Within PBE, HfNb3O8 in Immm (at 6 GPa) is found to have a calculated E_g of 0.00 eV.
Within r2SCAN, Pt3PdFe3 in R3 is found to have a density of states N(E) averaged over approximately E_F ± 0.2 eV of 0.666 states/eV per atom, a near-E_F spin polarization of -60.09 % and a max. atomic spin moment m_s of 3.200 μB.
CdZnC4N4S4 in I-4 (+1.2% uniaxial strain along [001]) was studied in HSE06@PBE, where its calculated smallest valence-to-conduction band gap at the same k-point equals 4.983 eV.
Within r2SCAN+rVV10, TaW2SnSe3S5 in P3m1, trigonal ((0001) in-plane biaxial strain of +2.4%) (remark: doubtful: the result may owe much to the strain of another method's geometry) is found to have a density of states N(E) averaged over approximately E_F ± 0.4 eV of 0.284 states/eV per atom.
Experiment gives Sc (P63/mmc) at ambient pressure a band gap of 0 eV (a metal, no gap). Within revPBE, hcp scandium in P6_3/mmc, hexagonal (3 GPa) is found to have a calculated E_g of 0.00 eV.
Sn2CTe6 in C222, orthorhombic was studied in PBE, where its atomic volume equals 44.8 Å³/atom.
Within PBEsol, Mn2CoPdNi4 in Pmmm, orthorhombic is found to have an atomic volume of 11.3 Å³/atom.
Within MEAM (force field), CoFe2Ni in P4mm is found to have an atomic volume of 11.4 Å³/atom.
Ta3Mo3Si2C4 in P3m1, trigonal was studied in PBEsol, where its ρ_calc equals 10.62 g/cm3, its average nearest-neighbor distance equals 2.228 angstrom, its lattice parameter a equals 3.100 angstrom, its c lattice constant equals 17.56 angstrom and its mean distance d_avg of the 12 nearest atoms from the Si site equals 2.859 angstrom.
karrooite (magnesium dititanate) in Cmcm, orthorhombic (biaxially strained by +2% in the (100) plane, cell otherwise fixed) was studied in optB88-vdW (remark: doubtful), where its harmonic mean of the directional hole effective masses equals 1.153 m0.
Within PBEsol, bismuth niobate in Cmmm, orthorhombic is found to have a formation energy of -2.07 eV per atom.
CdZn3S2Se2 in P3m1, trigonal ((0001) in-plane biaxial strain of -2.4%) was studied in PBE, where its atomic volume equals 22.5 Å³/atom.
Li2Ga2SeTe3 in Fmm2, orthorhombic was studied in MACE-MPA-0 (machine-learned potential) (remark: without LO-TO splitting), where its highest Γ-point phonon frequency equals 228 1/cm.
Experiment gives unstrained WS2 (P63/mmc) a smallest direct gap of 1.97 eV (spectroscopic ellipsometry). Within PBE, tungsten disulphide in P6_3/mmc, hexagonal (under uniaxial strain of +2% in the [11-20] direction) is found to have a calculated smallest valence-to-conduction band gap at the same k-point of 1.741 eV.
TiNb3Co4 in P4/mmm, tetragonal ((001) in-plane biaxial strain of +1%) was studied in MACE-MPA-0 (machine-learned potential) (remark: doubtful: it relaxed to a cell whose proportions differ from the given one's by over 8%), where its strain-induced change in total energy equals 2.577 meV/atom and its average in-plane normal stress (+ tensile, − compressive) equals 3.007 GPa.
Within PBE, TaNbFe4In2 in R-3m, rhombohedral ((0001) in-plane biaxial strain of +2.4%) is found to have an atomic volume of 14.8 Å³/atom.